Compound	Symmetry	Case	experimental value	Functional	Remark	Volume [Å³ per atom]
TiMo3N4	P2/m	-	-	r²SCAN	-	9.9
Pb6CdSe7	I4/mmm	-	-	PET-OMat-S (machine-learned potential)	-	29.2
Hf2Se	P63/mmc	-	-	HSEsol	-	20.3
In3PAs2	I-4m2, tetragonal	-	-	LAK	-	28.9
wurtzite MgTe	P6_3mc, hexagonal	-1.5% strain applied along the [11-20] axis	unstrained MgTe (P63mc): volume = 32.42 Å³/atom (diffraction)	PBEsol	-	33.3
O	P4_2/mnm, tetragonal	-	-	vdW-DF-cx	-	17.0
SnZnSeTe	Cc, monoclinic	-	-	r²SCAN	doubtful: it relaxed to a cell whose proportions differ from the given one's by over 8%	29.4
Li3MgPt4Zn4	Cm, monoclinic	-	-	vdW-DF3-opt1	-	13.8
MgTa2S4	Imm2	at 12 GPa	-	HSE06	-	16.4
Ga5Al2N5Sb2	R3m, rhombohedral	-	-	MACE-MPA-0 (machine-learned potential)	-	15.6
Hf3V4N7	C2/m, monoclinic	-	-	r2SCAN+SOC	-	10.2
LaEuMn2O6	P4/mmm	-	-	MACE-MPA-0 (machine-learned potential)	-	12.1
Sr2ZnO2Cl2	C2/m, monoclinic	-	-	rev-vdW-DF2	-	20.3
BeSnGe2As4	I-42m, tetragonal	-	-	PBEsol	-	23.0
Mg2AuZn3	R-3m, rhombohedral	-	-	PET-OMat-S (machine-learned potential)	-	17.2
ZrGeO4	I4_1/amd, tetragonal	-	ZrGeO4 (I41/a): volume = 10.41 Å³/atom (diffraction)	MACE-MPA-0 (machine-learned potential)	-	12.2